| formula | symmetry | case | lab value | functional | remark | result |
|---|---|---|---|---|---|---|
| AuAg₂TlTe₂ (001) | C2/m, monoclinic | - | - | r²SCAN+rVV10 | - | γ_surf 0.24 J/m2 |
| BiCa₂I | R3̄m, rhombohedral | interstitial H (Hᵢ) | - | r²SCAN, against HSE06's band edges | - | donor level below the CBM 1.14 eV; acceptor level above the VBM 0.54 eV; depth of the defect's deepest level from the nearer band edge 0.54 eV |
| Os₂ZrEr | P4/mmm, tetragonal | - | - | DFT (PBEsol) | - | mean atomic volume 17.8 Å³/atom |
| PdSc₃O | Pm3̄m, cubic | - | - | r2SCAN meta-GGA | - | density 5.22 g/cm^3; energy of cohesion 5.43 eV per atom; electronic density of states at the Fermi level N(E_F) 0.787 per eV per atom |
| CdNa₂SiO₄ | I4̄, tetragonal | - | - | DFT (PBEsol) | - | magnetization M 0.00 μB per atom |
| In₂K₂Rb₂O₃ | P1̄, triclinic | - | - | optB86b-vdW | - | density 3.96 g/cm^3; energy relative to competing phases 3 meV/atom |
| Be₄BaSi₃ (103) | P4/mmm, tetragonal | - | - | r2SCAN meta-GGA | perhaps lowered by a distortion | γ_surf 0.63 J/m2 |
| Mg3NF3 | Pm-3m | ion: Mg, by: vacancy, directions: 1 | - | r²SCAN (on a learned potential's structures, which DFT didn't relax again where its forces were small, with any size correction from that potential's own relaxations) | - | Mg vacancy migration barrier 1.27 eV |
| Zn₅Mg₂Ge₄TeO₁₈ | P3, trigonal | - | - | G0W0 with spin-orbit coupling | - | calculated energy gap 4.91 eV |
| S-bridged Si dimer terminated by H (left) and OH (right) | - | - | - | DFT (PBE) | - | steric and strain contribution to the energy 0.08 eV per dimer; IE 4.77 eV |
| rosiaite (lead metaantimonate) | - | - | optical gap = 3.54 eV (taking the edge as indirect, at an unstated temperature, by diffuse reflectance, on a powder) | HSE06 hybrid DFT | - | calculated energy gap 3.34 eV |
| BiAgBa | P4/nmm, tetragonal | - | - | HSE06 hybrid DFT | - | calculated energy gap 0.00 eV |